When a Sn dopant on an In site (Sn_In) (site 2 of 2) in YSc3In2N6 (Pm, no. 6) (1/4 substitution) is calculated with HSE06 hybrid DFT, the computed largest spacing between adjacent energy levels near the Fermi level is 2.096 eV and the computed HOMO-LUMO energy gap ΔEHL is 0.000 eV. We ran mTASK on GaAl2B2N5 (Imm2, no. 44) and found that its computed largest spacing between adjacent energy levels near the Fermi level is 4.066 eV and its computed HOMO-LUMO energy gap ΔEHL is 4.066 eV. We ran PBE0 on NaHF2 (Pnnm, no. 58) and found that its computed largest spacing between adjacent energy levels near the Fermi level is 10.32 eV and its computed HOMO-LUMO energy gap ΔEHL is 10.32 eV. When a vanadium dopant on an As site (3-fold site) in As2Se3 (C2/m, no. 12) (1/12 substitution) is calculated with TPSS, the computed largest spacing between adjacent energy levels near the Fermi level is 0.231 eV and the computed HOMO-LUMO energy gap ΔEHL is 0.231 eV. Experiment gives undoped As2Se3 (amorphous) an optical gap of 1.76 eV (298 K, Tauc gap). When a neutral Ta vacancy (V_Ta) in GaTaO4 (Pnc2, no. 30) (supercell of 24 atoms) is calculated with HSE06 hybrid DFT (remark: doubtful), the computed largest spacing between adjacent energy levels near the Fermi level is 2.066 eV. In experiments on undoped GaTaO4 (P2/c), the band gap is 4.61 eV (powder, diffuse reflectance). We ran r2SCAN meta-GGA on a neutral Sb vacancy (V_Sb) (9-fold site) in ordered Cs1.5K0.5AgSb (Pm, no. 6) (supercell of 32 atoms) and found that its computed largest spacing between adjacent energy levels near the Fermi level is 0.697 eV and its computed HOMO-LUMO energy gap ΔEHL is 0.148 eV. When BaTiP2S8 (P-3, no. 147) is calculated with r²SCANh+SOC, the computed largest spacing between adjacent energy levels near the Fermi level is 1.513 eV and the computed HOMO-LUMO energy gap ΔEHL is 1.513 eV. When Cl substituting for S in Hg2ZnSTe2 (I-4m2) (1 in 5) is calculated with HSE06 hybrid DFT, the computed largest spacing between adjacent energy levels near the Fermi level is 0.566 eV and the computed HOMO-LUMO energy gap ΔEHL is 0.000 eV. When a neutral Te vacancy (V_Te) (site 7 of 7) in CdHgZn5Te7 (R3m, no. 160) (supercell of 42 atoms) is calculated with HSE06 hybrid DFT, the computed largest spacing between adjacent energy levels near the Fermi level is 1.352 eV and the computed HOMO-LUMO energy gap ΔEHL is 1.352 eV. We ran r²SCAN+D3(BJ)-ATM on a neutral O interstitial in CsKS (P4/nmm) (24-atom cell) and found that its computed largest spacing between adjacent energy levels near the Fermi level is 2.872 eV and its computed HOMO-LUMO energy gap ΔEHL is 2.872 eV. We ran HSE06 hybrid DFT on K2PdO2 (Cmc21, no. 36) and found that its computed largest spacing between adjacent energy levels near the Fermi level is 3.292 eV and its computed HOMO-LUMO energy gap ΔEHL is 3.292 eV. When a Ge dopant on a Si site (Ge_Si) in Ca3SiO (Pm-3m, no. 221) (1/7 substitution) is calculated with HISS, the computed largest spacing between adjacent energy levels near the Fermi level is 0.688 eV and the computed HOMO-LUMO energy gap ΔEHL is 0.688 eV. Experiment gives undoped Ca3SiO (Pnma) a band gap of 0.87 eV (powder, diffuse reflectance). When a B dopant on a Ga site (B_Ga) in ordered Ga0.25Al0.75P0.75As0.25 (Cm, no. 8) (1/4 substitution) is calculated with r2SCAN meta-GGA, the computed largest spacing between adjacent energy levels near the Fermi level is 1.715 eV and the computed HOMO-LUMO energy gap ΔEHL is 1.715 eV. When a vanadium dopant on a Zr site (site 2 of 2) in Mg2Zr3O8 (C2/m, no. 12) (1/6 substitution) is calculated with r2SCAN meta-GGA, the computed largest spacing between adjacent energy levels near the Fermi level is 1.702 eV and the computed HOMO-LUMO energy gap ΔEHL is 0.815 eV. We ran HSE06+D3(BJ) on a Nb dopant on a W site (Nb_W) (next to 6 Se) in ordered W0.75Mo0.25S0.5Se1.5 (Cm, no. 8) (1/6 substitution) and found that its computed largest spacing between adjacent energy levels near the Fermi level is 0.662 eV and its computed HOMO-LUMO energy gap ΔEHL is 0.000 eV. We ran GW (G0W0 from r²SCAN) on LiCNS (Pnma, no. 62) and found that its computed largest spacing between adjacent energy levels near the Fermi level is 6.286 eV and its computed HOMO-LUMO energy gap ΔEHL is 6.286 eV.